With r2SCAN meta-GGA, we obtain for Hf$_{4}$NH$_{5}$ (space group R3m, rhombohedral) a mean atomic volume of 9.9 Å^3/atom. Calculations on Ga$_{3}$CuZr$_{2}$ (space group Cm, monoclinic) with r2SCAN meta-GGA yield a mean atomic volume of 16.8 Å^3/atom. Calculations on TcMoZr$_{2}$ (space group Fm$\bar{3}$m, cubic) with DFT (PBEsol) yield a mean atomic volume of 17.5 Å^3/atom. With r2SCAN meta-GGA, we obtain for Ba8Hf3Zr5O24 (space group Pm-3m) a mean atomic volume of 14.8 Å^3/atom. With r2SCAN+D4, we obtain for Pt$_{5}$Te$_{6}$ (space group R$\bar{3}$m, rhombohedral) a mean atomic volume of 23.6 Å^3/atom. Calculations on TlAuLi (space group P6$_{3}$/mmc, hexagonal) with r2SCAN meta-GGA yield a mean atomic volume of 20.3 Å^3/atom. Calculations on Fe$_{6}$Ta$_{5}$GeSb$_{4}$ (space group R3m, rhombohedral) with r2SCAN meta-GGA yield a mean atomic volume of 16.2 Å^3/atom. Calculations on Ti$_{3}$Sm$_{4}$O$_{12}$ (space group R$\bar{3}$, rhombohedral) with r2SCAN meta-GGA yield a mean atomic volume of 11.6 Å^3/atom. With r2SCAN+rVV10, we obtain for Pb$_{5}$MoNb$_{2}$Te$_{2}$ (space group P4/mmm, tetragonal) a mean atomic volume of 26.3 Å^3/atom. Calculations on ordered Sn$_{0.5}$Si$_{0.5}$As (space group R3m, rhombohedral) with r2SCAN+rVV10 yield a mean atomic volume of 25.9 Å^3/atom. With r2SCAN meta-GGA, we obtain for SrCN2 (space group Pnnm) a mean atomic volume of 17.0 Å^3/atom. Experiment gives SrCN2 (R-3m) a volume of 17.12 Å³/atom (293 K, diffraction). With r2SCAN meta-GGA, we obtain for Co$_{3}$ZnS$_{4}$ (space group P3m1, trigonal) a mean atomic volume of 18.5 Å^3/atom. Calculations on AgBa$_{2}$LiB$_{2}$S$_{6}$ (space group P2$_{1}$/c, monoclinic) with HSE06 hybrid DFT yield a mean atomic volume of 24.0 Å^3/atom. Calculations on Sn$_{4}$Cu$_{2}$Fe$_{6}$Ho$_{3}$ (space group P6$_{3}$mc, hexagonal) with DFT (PBEsol) yield a mean atomic volume of 16.9 Å^3/atom. With r2SCAN+rVV10, we obtain for Hf$_{3}$CaS$_{6}$ (space group R$\bar{3}$, rhombohedral) a mean atomic volume of 22.8 Å^3/atom. Calculations on AuLiSe (space group P4/nmm, tetragonal) with r2SCAN+D4 yield a mean atomic volume of 19.0 Å^3/atom. Calculations on SiC$_{2}$N$_{4}$ (space group Pn$\bar{3}$m, cubic) with rev-vdW-DF2 yield a mean atomic volume of 21.3 Å^3/atom. Calculations on 2H-TaS$_{2}$ with vdW-DF3-opt2 yield a mean atomic volume of 18.9 Å^3/atom. When it is measured, the volume is 19.18 Å³/atom (diffraction). With r2SCAN0, we obtain for Ba$_{2}$Si$_{5}$O$_{12}$ (space group P2$_{1}$3, cubic) a mean atomic volume of 11.3 Å^3/atom. With r2SCAN meta-GGA, we obtain for ordered Cs$_{0.5}$K$_{0.5}$I (space group P4/mmm, tetragonal) a mean atomic volume of 52.9 Å^3/atom. With r2SCAN+rVV10, we obtain for ordered Mg$_{0.25}$Hg$_{0.5}$Cd$_{0.25}$Se (space group I$\bar{4}$2m, tetragonal) a mean atomic volume of 28.1 Å^3/atom. With r2SCAN+rVV10, we obtain for Cu$_{2}$KSe$_{2}$ (space group I4/mmm, tetragonal) a mean atomic volume of 20.9 Å^3/atom. Experimentally, Cu2KSe2 (Fmmm) has a volume of 21.91 Å³/atom (diffraction). With r2SCAN+rVV10, we obtain for InBiSe$_{3}$ (space group R3m, rhombohedral) a mean atomic volume of 27.2 Å^3/atom. With r2SCAN meta-GGA, we obtain for TiAl$_{2}$O$_{5}$ (space group P$\bar{1}$, triclinic) (spin polarisation off) a mean atomic volume of 10.2 Å^3/atom. With r2SCAN+rVV10, we obtain for Y$_{2}$Bi$_{12}$O$_{26}$Te$_{5}$Se$_{2}$ (space group Fmm2, orthorhombic) a mean atomic volume of 17.0 Å^3/atom. Calculations on PdFeP$_{6}$ (space group C2/m, monoclinic) with r2SCAN meta-GGA yield a mean atomic volume of 15.4 Å^3/atom. With r2SCAN meta-GGA, we obtain for Zr$_{2}$HfN$_{4}$ (space group I$\bar{4}$2d, tetragonal) a mean atomic volume of 11.0 Å^3/atom. Calculations on CaGe3Se4 (space group P1) with B3LYP yield a mean atomic volume of 27.2 Å^3/atom. With HSE06 hybrid DFT, we obtain for Ta$_{2}$ZrMg$_{2}$O$_{9}$ (space group R$\bar{3}$c, rhombohedral) a mean atomic volume of 11.6 Å^3/atom. With r2SCAN meta-GGA, we obtain for ScSI (space group Pmmn, orthorhombic) a mean atomic volume of 31.1 Å^3/atom. With HSEsol, we obtain for HgBe2Te3 (space group Cc) a mean atomic volume of 25.3 Å^3/atom. With r2SCAN meta-GGA, we obtain for Ca4LaBiTa2O12 (space group P21) a mean atomic volume of 13.6 Å^3/atom.